{"compound": "B₄AsN₃", "space_group": "P4̄3m, #215", "method": "DFT (PBE)", "volume [Å³ per atom]": 7.8}
{"compound": "Sc₂O₃", "space_group": "R3̄c, #167", "system": "at a pressure of 2 GPa", "method": "rigid-ion Morse (force field)", "volume [Å³ per atom]": 11.6, "measured": "Sc2O3 (Ia-3) at ambient pressure: volume 11.89 Å³/atom (296 K, diffraction)"}
{"compound": "Ga₅PAs₂Sb₂", "space_group": "R3m, #160", "system": "at a pressure of 3 GPa", "method": "PET-OMAD-S (machine-learned potential)", "volume [Å³ per atom]": 23.3}
{"compound": "TaWN₂", "space_group": "P3m1, #156", "system": "-1.6% (0001) biaxial strain", "method": "DFT (PBE)", "volume [Å³ per atom]": 12.3}